{"formula": "FeSb2O4", "sg": "P42/mbc", "xc": "HSE06+D3", "remark": "D3 may have made this false; the highest of several in any direction", "zone-centre longitudinal optic mode frequency [cm-1]": 742}
{"formula": "VPbO3Cl", "sg": "Pnma", "xc": "PBE+D3", "atomic volume [A^3/atom]": 16.1}
{"formula": "AgAlTe2 (silver aluminum telluride)", "sg": "I-42d", "case": "on the r2SCAN+rVV10 structure", "xc": "G0W0@r2SCAN", "calculated VBM–CBM gap [eV]": 2.31, "experimental value": "band gap 2.27 eV (chalcopyrite, 300 K)"}
{"formula": "LiF", "sg": "Fm-3m", "xc": "MS2", "atomic volume [A^3/atom]": 7.9, "experimental value": "volume 8.17 Å³/atom (diffraction)"}
{"formula": "red bronze Mo3KO9", "xc": "LAK", "formation energy from the elements [eV atom⁻¹]": -2.24}
{"formula": "Ga2Na2GeS6", "sg": "Fdd2", "xc": "BLYP", "formation energy from the elements [eV atom⁻¹]": -0.86}
{"formula": "C-type Sc2O3", "xc": "r2SCAN+D3", "C33 [GPa]": 291, "C44 [GPa]": 93.8, "C66 [GPa]": 93.8}
{"formula": "dolomite CaMgC2O6", "sg": "R-3", "xc": "HSEsol", "bulk modulus K [GPa]": 101, "experimental value": "bulk modulus 94 GPa (single crystal, single-crystal X-ray compression)"}
{"formula": "InN (indium nitride)", "xc": "r2SCAN0", "Debye temperature [K]": 404, "experimental value": "Debye temperature 660 K (calorimetric, fit over narrow temperature range, heat capacity Debye fit)"}
{"formula": "V5Ge3 (vanadium germanide)", "sg": "I4/mcm", "xc": "OFR2", "unit cell dimension a [Å]": 9.486, "c [Å]": 4.784, "experimental value": "a = 9.55, c = 4.83 Å (W5Si3 type)"}
{"formula": "A15 V3Ge", "xc": "RPBE", "bulk modulus K [GPa]": 174, "experimental value": "bulk modulus 170 GPa (300 K)"}
{"formula": "cubic Laves phase Fe2Gd", "xc": "PBE", "spin magnetic moment μ_S on the gadolinium atom [μ_B]": 7.30, "spin magnetic moment μ_S on the iron atom [μ_B]": 2.08}
{"formula": "orthorhombic ScLaO3", "xc": "RPBE", "unit cell dimension a [Å]": 5.887, "b lattice parameter [Å]": 8.226, "c [Å]": 5.739, "experimental value": "a = 5.794, b = 8.095, c = 5.678 Å (295 K, on the paper's own axes)"}
{"formula": "TbB4 (terbium boride)", "sg": "P4/mbm", "xc": "rVV10", "formation energy from the elements [eV atom⁻¹]": -0.57}
{"formula": "Na3Li(SO4)2·6H2O", "sg": "R3c", "xc": "LDA", "isotropic shear modulus [GPa]": 18.2, "E_iso [GPa]": 47.7, "polycrystalline Poisson's ratio ν": 0.310, "C11 [GPa]": 69.0, "C12 [GPa]": 30.3, "C13 [GPa]": 27.5}
{"formula": "vysotskite (PdS)", "xc": "B3LYP", "calculated VBM–CBM gap [eV]": 1.16, "experimental value": "band gap 1.6 eV"}
{"formula": "tetragonal WSi2", "xc": "PET-OMat (a learned potential that was trained on PBE), at its own relaxed structure and not DFT's", "formation energy from the elements [eV atom⁻¹]": -0.33, "experimental value": "formation enthalpy -22.168 kcal/mol (298 K)"}
{"formula": "zircon-type VGdO4", "xc": "r2SCANh", "formation energy from the elements [eV atom⁻¹]": -3.26}
{"formula": "FeO (iron oxide)", "sg": "Fm-3m", "case": "on the r2SCAN+U structure", "xc": "G0W0@HSE06", "calculated VBM–CBM gap [eV]": 2.41}
{"formula": "paraelectric SbSI", "case": "on the r2SCAN+rVV10 structure", "xc": "r2SCAN", "ε_inf": 9.06, "experimental value": "SbSI (phase not stated): electronic permittivity 10 (along c, 295 K)"}
{"formula": "C15 Zn2Hf", "sg": "Fd-3m", "xc": "r2SCAN+D4", "net magnetic moment μ [μB per atom]": 0.34}
{"formula": "SrZrO3", "sg": "Pnma", "xc": "PBE", "calculated VBM–CBM gap [eV]": 3.73}
{"formula": "Bi4Ge3O12", "sg": "I-43d", "xc": "r2SCAN+D3", "ε_s": 15.6, "experimental value": "static permittivity 16 (cubic, single crystal, unclamped)"}
{"formula": "rock salt MgS", "xc": "PBE", "unit cell dimension a [Å]": 5.232, "experimental value": "a = 5.202 Å (NaCl type, 298 K)"}